DFT results

| compound | symmetry | case | method | remark | result | measured |
|---|---|---|---|---|---|---|
| In2SeS | R3m, No. 160 | atomically thin sheet, number of layers: 3 | HSE06@PBE | doubtful | ionization energy 6.3 eV | - |
| Ga3V3N8 | Pm | neutral H interstitial, 28-atom cell, from the pure elements | revPBE | doubtful: it includes the strain energy of another functional's geometry | defect formation energy -0.7 eV | - |
| SnHfSSe3 | P3m1, No. 156 | Br_S, 1 of 4 replaced | DFT (PBE) | doubtful: it includes the strain energy of another functional's geometry | substitution energy -0.2 eV | - |
| ZrTiO4 | P21 | (001) surface, 15.2 Å film | vdW-DF-cx | doubtful: it includes the strain energy of another functional's geometry | surface energy 2.6 J/m2 | - |
| Ba2SrTi3O9 (barium strontium titanium oxide) | Pm, No. 6 | V_Ba^{×}, 30-site supercell | hybrid DFT (HSE06) | doubtful | net spin moment of the cell 2 μB | - |
| SnSiO4 | Pmn21 | (100) surface, 8.9 Å film | DFT-LDA | doubtful: it includes the strain energy of another functional's geometry | surface energy 1.8 J/m2 | - |
| Al2In2SbPAs2 | Pm, No. 6 | - | DFT (PBE) | - | volume 27 Å³/atom | - |
| Mo3WS2Se6 | Cm, No. 8 | V_Mo^{×} (site 3 of 3), 24-atom supercell, elemental reference states | DFT-LDA | doubtful: it includes the strain energy of another functional's geometry | defect formation energy 5.2 eV | - |
| LiAlF4 (lithium aluminum fluoride) | - | thin (110)-oriented layer, film thickness ~9 Å | DFT (PBEsol) | - | lattice constant a 4.146 Å; lattice constant b 5.863 Å; mean distance to the nearest neighbour 1.717 Å; height between the outermost atoms 8.596 Å | - |
| AgAlCl4 (silver aluminum chloride) | C2/m, No. 12 | atomically thin sheet, layer number N = 1 | HSE06@PBE | - | calculated smallest direct gap 4.937 eV | - |
| PbTiO3 (lead titanium oxide) | Amm2, No. 38 | - | SevenNet-0 (machine-learned potential) | - | volume 13 Å³/atom | PbTiO3 (P4mm): volume = 12.66 Å³/atom (90 K, diffraction) |
| ZrAlN2 | P-3m1 | C substituting for N, 25% C | DFT (r2SCAN) | - | density of states within about 0.4 eV of the Fermi level 0.191 states/eV per atom | - |